Computed values

Task: estimate the rev-vdW-DF2 result for HfZrV2Se2Te6 in Pm.
Answer: net magnetic moment μ 0.23 μ_B/atom

Task: estimate the PBEsol result for Mn5Fe2 in Immm (remark: doubtful).
Answer: net magnetic moment μ 0.07 μ_B/atom

Task: estimate the HSE06 result for FeIrScB2 in I-4m2.
Answer: DOS near EF (about ±0.2 eV) 0.264 states/eV per atom, spin polarization near the Fermi level 16.57 %, shear modulus (VRH average) 133.3 GPa, Young's modulus (Voigt–Reuss–Hill average) 333.4 GPa, second-order elastic constant C11 365.3 GPa and second-order elastic constant C12 200.5 GPa

Task: estimate the HSE06 result for AlLuH6 in R-3m (remark: doubtful: it includes the strain energy of another functional's geometry).
Answer: ΔHf -0.27 eV per atom

Task: estimate the PBEsol+SOC result for Y2TiIrSi2 in P-4m2.
Answer: DOS near EF (about ±0.2 eV) 0.894 states/eV per atom, largest on-site spin moment 0.193 μB and maximum magnitude of the site-projected orbital moment 0.017 μB

Task: estimate the AM05 result for Zr2AgAuZn4 in Amm2.
Answer: theoretical band gap Eg 0.00 eV

Task: estimate the r²SCAN result for Co2B in P6_3/mmc (cell parameters taken from Pt2B).
Answer: net magnetic moment μ 0.94 μ_B/atom
In experiments on Co2B (I4/mcm), the net moment is 0.54 μB/atom (at a low temperature, by magnetometry, on a single crystal).

Q: What does PET-OMAD-S (machine-learned potential) give for Al3Nb5C in P6_3/mcm?
A: The atomic volume is 15.4 Å³ per atom.

Task: estimate the EAM (force field) result for Cu4Ni in P4_2/m (at a pressure of 8 GPa).
Answer: atomic volume 11.2 Å³ per atom

Q: What does PBEsol+SOC give for In3Pt2Y3 in P-62m (remark: doubtful)?
A: The DOS near EF (about ±0.2 eV) is 0.530 states/eV per atom.

Task: estimate the PET-OMat-S (machine-learned potential) result for SrRuO3 in I4/mcm (-1.2% biaxial strain in the (100) plane).
Answer: atomic volume 12.3 Å³ per atom
Measurements on unstrained SrRuO3 (Pnma) find a volume of 12.08 Å³/atom (diffraction).

Task: estimate the r²SCAN result for Ni4CoSn in C2/m.
Answer: DOS near EF (about ±0.2 eV) 0.733 states/eV per atom, spin polarization near the Fermi level -46.90 % and largest on-site spin moment 1.780 μB

Task: estimate the CHGNet 0.3.0 (machine-learned potential) result for PtFeMnTi in Pmmm (+1.2% uniaxial deformation along [001]).
Answer: ΔE vs. the undeformed cell 0.652 meV per atom and axial stress under uniaxial loading (tensile positive) 1.209 GPa

Q: What does r²SCAN give for WZrN2 in P-6?
A: The atomic volume is 11.8 Å³ per atom.

Task: estimate the PET-OMAD-S (machine-learned potential) result for IrPb in Cmcm.
Answer: shear modulus (VRH average) 40.15 GPa, Young's modulus (Voigt–Reuss–Hill average) 109.8 GPa, Poisson's ratio (Hill) 0.367, polycrystalline longitudinal sound velocity 3.458 km s⁻¹, S-wave velocity of the polycrystalline material 1.586 km s⁻¹ and Debye temperature ΘD from the average sound velocity 193.5 K

Task: estimate the PBEsol result for MnIrFe4Si2 in P-4m2.
Answer: ΔHf -0.36 eV per atom

Task: estimate the HISS result for PtRu5CoTa5 in Imm2.
Answer: theoretical band gap Eg 0.00 eV

Q: What does PBEsol give for AlAgSe2 in P-4m2 ((001) plane strained biaxially by +3%)?
A: The atomic volume is 24.6 Å³ per atom.
Experiment gives unstrained AlAgSe2 (I-42d) a volume of 23.83 Å³/atom (diffraction).

Task: estimate the PBEsol result for K2CdSnI6 in R3.
Answer: average electron effective mass 0.36 m_0

Task: estimate the PBEsol result for InAu6Ge in Fmmm.
Answer: DOS near EF (about ±0.4 eV) 0.306 states/eV per atom

Task: estimate the r2SCAN+D3(BJ)-ATM+SOC result for C5H3BrN2O2 in P1 (at 4 GPa) (remark: doubtful).
Answer: hole conductivity effective mass (directional harmonic mean) 2.046 m_0

Task: estimate the PET-OMat-S (machine-learned potential) result for In2Co in Fm-3m.
Answer: bulk modulus 81 GPa

Q: What does r²SCAN give for Co2Ag2In3Sb3 in P3m1 (cell parameters taken from In3Cu2Co2Sb3)?
A: The mean nearest-neighbour distance is 2.586 Å and the mean bond length between the Ag site and its 8 nearest neighbours is 2.781 Å.

Q: What does r²SCAN give for TiHf2GeO8 in Cmmm?
A: The atomic volume is 11.2 Å³ per atom.